Calculated properties

Formula & Space group & System & Method & Remark & Result & experiment \\
\hline
tetragonal ordered AlAs0.5P0.5 & P-4m2, No. 115 & - & PBE & - & static relative permittivity 11.0 & - \\
cubic rubidium lithium antimonide (RbLi2Sb) & Fm-3m, No. 225 & - & MACE-MPA-0 (machine-learned potential) & - & lowest optical phonon frequency at Γ (imaginary shown as negative) 92.95 1/cm & - \\
Na2Si2O5 & P4/mmm & - & SevenNet-l3i5 (machine-learned potential) & - & V/N 8.9 Å3/atom & Na2Si2O5 (P21/c): volume 12.80 Å³/atom (diffraction) \\
orthorhombic scandium tin oxide (Sc2SnO5) & Cmcm, No. 63 & - & rigid-ion Morse (force field) & - & lowest optical phonon frequency at Γ (imaginary shown as negative) 113.2 1/cm & - \\
ZnCdSn2O6 & R3 & +3.6% uniaxial strain along [0001] & PET-MAD-S 1.6+D3(BJ) (machine-learned potential) & - & V/N 12.3 Å3/atom & - \\
orthorhombic SiSe2 & - & - & PBE0 & - & computed min. direct gap 3.487 eV & - \\
PbSrZr2O6 & Amm2 & on the lattice of BaSrZr2O6 & vdW-DF2 & - & m_h* (harmonic average over directions) 1.553 mₑ & - \\
trigonal scandium indium nitride (Sc2InN3) & P-3m1, No. 164 & uniaxial [0001] strain of +2%, laterally clamped & GW (G0W0 from PBE) & - & computed min. direct gap 3.105 eV & - \\
HfZr2TiO8 & Pm & -1% biaxial strain in the (010) plane & PBE & - & V/N 11.4 Å3/atom & - \\
In3BP4 & P-43m & - & PBEsol & doubtful & average ε_∞ 13.43; n_avg (long-wavelength limit, mean over directions) 3.664 & - \\
tetragonal barium copper lead oxide (BaCuPbO4) & I4mm, No. 107 & +2.25% equibiaxial strain in (100) & LDA & - & DOS near E_F (about ±0.2 eV) 0.436 states/eV per atom & - \\
monoclinic intermetallic TaW3Ag & Cm, No. 8 & +2% [001] uniaxial strain & PBE & doubtful: the average over energy may be far from the value at the Fermi level itself, and can even change the other way & DOS near E_F (about ±0.2 eV) 0.655 states/eV per atom & - \\
cubic intermetallic CaIn & Pm-3m, No. 221 & - & LDA & - & average v_F 8.569 10⁵ m/s; Voigt–Reuss–Hill shear modulus 24.74 GPa; Young's modulus (Voigt–Reuss–Hill average) 62.38 GPa; single-crystal elastic constant C11 57.00 GPa; single-crystal elastic constant C12 36.74 GPa; single-crystal elastic constant C44 44.27 GPa & - \\
AgTaO3 & P4/mbm & - & PBE & - & V/N 12.5 Å3/atom & AgTaO3 (R3c): volume 12.10 Å³/atom (diffraction) \\
Ir & - & - & r²SCAN & - & DOS near E_F (about ±0.2 eV) 0.904 states/eV per atom; average v_F 7.982 10⁵ m/s & - \\
LuInGa2O6 & P-3m1 & - & PBEsol & - & computed min. direct gap 1.850 eV & - \\